Calculated properties

Q: What does HSE06@PBE give for the (10-10) surface of 2H-SiC in P63mc (5.3 Å film, hydrogen-capped)?
A: The ionization potential is 5.68 eV.

Q: What does PW91 give for the Si3GeSn2(100) surface in I-4m2 (8.3 Å film, hydrogen-capped)?
A: The ionization potential is 4.49 eV.

Q: What does DFT (PBE) give for the (010) facet of sinoite (disilicon dinitride oxide) (5.5 Å film)?
A: The ionization potential is 6.36 eV.

Q: What does DFT (PBE) give for the YScAlN3(11-20) surface in P3m1 (9.5 Å film)?
A: The ionization potential is 3.10 eV.

Q: What does HSEsol give for the Sc2GeHfO7(010) surface in Cm (4.4 Å film)?
A: The ionization potential is 6.87 eV.

Experimentally, the (110) surface of GaP (F-43m) has an ionisation energy of 6.01 eV ((110) face).
Task: estimate the PBE0@PBE result for the zinc-blende gallium phosphide(110) surface in F-43m (7.8 Å film).
Answer: ionization potential 6.16 eV

When GaN (P63mc) is measured, the ionisation energy is 7.5 eV (p-type; sum of electron affinity and band gap).
Task: estimate the PBEsol+D3 result for the (10-10) surface of wurtzite GaN in P63mc (5.5 Å film).
Answer: ionization potential 5.99 eV

Q: What does DFT (PBEsol) give for the BiNbTe4(100) surface in Pmn2_1 (3.8 Å film)?
A: The ionization potential is 5.51 eV.

Task: estimate the BLYP result for the diamond-cubic germanium(110) surface in Fd-3m (4.0 Å film, hydrogen-capped).
Answer: ionization potential 4.69 eV

Q: What does DFT (LDA) give for an isolated sheet of ordered In0.5Ga0.5Se in P6_3mc (3 layers) (remark: doubtful)?
A: The ionization potential is 5.82 eV.

Q: What does DFT (LDA) give for an isolated sheet of MoSTe in Cm (1 layer)?
A: The ionization potential is 5.26 eV.

Task: estimate the PBE+D4 result for the (010) surface of CdHg2ZnS4 in Cm (8.2 Å film).
Answer: ionization potential 5.87 eV

Q: What does DFT (LDA) give for the (11-20) surface of PbSnSeTe in R3m (6.7 Å film)?
A: The ionization potential is 4.69 eV.

Task: estimate the rSCAN result for the TiSiN2O(010) surface in Cc (11.6 Å film).
Answer: ionization potential 5.47 eV

Task: estimate the DFT (r2SCAN) result for the ordered Cd0.8Zn0.2S0.6Se0.4(100) surface in Imm2 (4.1 Å film).
Answer: ionization potential 6.15 eV

Task: estimate the hybrid DFT (HSE06) result for the ordered Ga0.4Al0.6As(11-20) surface in R3m (8.1 Å film).
Answer: ionization potential 5.63 eV